Ni2Cu3Pt3Al2 (Pm, #6), on the lattice of Ni2Cu3Ag3Al2 / DFT (PBEsol) / total magnetic moment per atom: 0.08 μ_B/atom
KCd2F5 (Immm, #71) / hybrid DFT (HSE06) / computed direct gap Eg,dir: 5.757 eV
enargite-type copper selenophosphate, -2% biaxial strain in the (001) plane / DFT (PBEsol) / mean atomic volume: 19.6 A^3/atom; vs measured: unstrained Cu3PSe4 (Pmn21): volume 20.39 Å³/atom (diffraction)
V4CrMn (P4/mmm, #123), +2.4% biaxial strain in the (100) plane / PET-OMat-S (machine-learned potential) / mean atomic volume: 12.9 A^3/atom